Computed values

Compound & Space group & Method & Volume [Å³ per atom] & experimental value \\
\hline
Fe3Al2Si4 & Cmcm & r²SCAN+D3 & 12.0 & volume = 12.81 Å³/atom (293 K, diffraction) \\
A15 Mo3Ga & - & optB88-vdW & 15.3 & volume = 15.05 Å³/atom (2 K, diffraction) \\
LiGdF4 & I41/a & PBE0 & 12.5 & - \\
HgIn2Te4 & I-42m & optB88-vdW & 36.0 & HgIn2Te4 (I-4): volume = 33.81 Å³/atom (diffraction) \\
Ba2Cu3O4Cl2 & I4/mmm & SCAN & 19.3 & volume = 19.10 Å³/atom (diffraction) \\
Mo2BC & Cmcm & MS2 & 10.2 & - \\
cubic RbBH4 & F-43m & r²SCAN+D3 & 13.5 & - \\
ferroelectric LiTaO3 & R3c & MS2 & 10.4 & volume = 10.56 Å³/atom (diffraction) \\